We ran SevenNet-0 (machine-learned potential) on Pb2HfSnO6 (Fm-3m) and found that its energy of formation is -2.01 eV/atom.
We ran PBE on the indium gallium aluminum sulfide In2GaAlS6 (P-6m2) and found that its energy of formation is -0.60 eV/atom.
When Li2TaSbO6 (R3) is calculated with RPBE (remark: doubtful: it includes the strain energy of another functional's geometry), the energy of formation is -1.98 eV/atom.
When the copper gold chloride Cu2AuCl3 (P-3m1) is calculated with PBE (remark: doubtful: it includes the strain energy of another functional's geometry), the energy of formation is -0.09 eV/atom.
We ran rVV10 on GaN (P63/mmc) and found that its energy of formation is -0.12 eV/atom. As measured, GaN (P63mc) has a formation enthalpy of -100 kJ/mol.
We ran LDA on the barium strontium hydride BaSrH4 (P4/mmm) and found that its energy of formation is -0.71 eV/atom.
We ran LDA on the hafnium molybdenum nitride HfMoN2 (P-3m1) and found that its energy of formation is -1.51 eV/atom.
We ran PBEsol on TiSi3C4 (P-4m2) and found that its energy of formation is -0.14 eV/atom.
We ran PBE on YSc2In3N6 (C2/m) (remark: doubtful: it includes the strain energy of another functional's geometry) and found that its energy of formation is -0.69 eV/atom.
We ran PET-OMAD-S (machine-learned potential) on Bi4S3Te3 (C2/m) (remark: doubtful: it includes the strain energy of another functional's geometry) and found that its energy of formation is -0.27 eV/atom.
We ran PET-OMat-S (machine-learned potential) on W6AlSiC4 (P-6m2) and found that its energy of formation is 0.10 eV/atom.
We ran PBE+D3(BJ) on SnSSe (P-3m1) and found that its energy of formation is -0.44 eV/atom.
We ran PBEsol on Al2PAs (P-4m2) (P-4m2-ordered, unlike-pair fraction 22%) and found that its energy of formation is -0.50 eV/atom.
We ran LDA on As4S3Te3 (R3m) and found that its energy of formation is -0.16 eV/atom.
When the gallium selenide GaSe (Fm-3m) is calculated with PBE+D4, the energy of formation is -0.40 eV/atom. As measured, GaSe (phase not stated) has a formation enthalpy of -38 kcal/mol, or -0.824 eV/atom (298 K).
When the titanium boride Ti2B (Fd-3m) is calculated with PET-OMAD-S (machine-learned potential), the energy of formation is -0.25 eV/atom.
When the ruthenium germanide RuGe2 (Cmce) is calculated with LDA (remark: doubtful: it includes the strain energy of another functional's geometry), the energy of formation is -0.13 eV/atom.
When the magnesium mercury selenide Mg3HgSe4 (Pm) is calculated with PET-OMat-S+D3(BJ) (machine-learned potential), the energy of formation is -0.95 eV/atom.
When Pt2Cu2Al (I4/mmm) is calculated with PBEsol (remark: doubtful: it includes the strain energy of another functional's geometry), the energy of formation is -0.51 eV/atom.
We ran PBEsol on the Ru-Mo-Ni compound Ru2MoNi (P2/m) and found that its energy of formation is 0.21 eV/atom.
When the potassium platinum nickel hydride K4PtNiH4 (P4/mmm) is calculated with PBEsol, the energy of formation is -0.13 eV/atom.
When In2B5AlN8 (P3m1) is calculated with PW91 (remark: doubtful: it includes the strain energy of another functional's geometry), the energy of formation is -0.28 eV/atom.
When Sn2GeSiO8 (Cmm2) is calculated with PBEsol, the energy of formation is -1.97 eV/atom.
We ran PBE+D3(BJ) on Ga2SeS (P3m1) and found that its energy of formation is -0.64 eV/atom.
We ran r2SCAN on the lutetium scandium indium nitride Lu2ScInN4 (I-4m2) and found that its energy of formation is -1.55 eV/atom.
We ran vdW-DF2 on ScB3N4 (C2/m) and found that its energy of formation is -1.28 eV/atom.
When LiAgB2Si2 (P-3m1) is calculated with PBE, the energy of formation is 0.15 eV/atom.
We ran PBEsol on the lithium nickel copper oxide Li2NiCuO4 (I-4m2) and found that its energy of formation is -1.27 eV/atom.
We ran MACE-MPA-0 (machine-learned potential) on Ba3Nb2SnO9 (P4/mmm) and found that its energy of formation is -2.72 eV/atom.
When the zinc phosphide Zn3P2 (Pn-3m) is calculated with r2SCAN, the energy of formation is -0.08 eV/atom. When Zn3P2 (P42/nmc) is measured, the formation enthalpy is -160 kJ/mol (298 K, thermochemical tables).
When VMoSe2Te2 (P-6m2) is calculated with rev-vdW-DF2, the energy of formation is -0.45 eV/atom.
When Ge4S2TeSe (Pm) is calculated with r2SCAN (remark: doubtful: it includes the strain energy of another functional's geometry), the energy of formation is -0.14 eV/atom.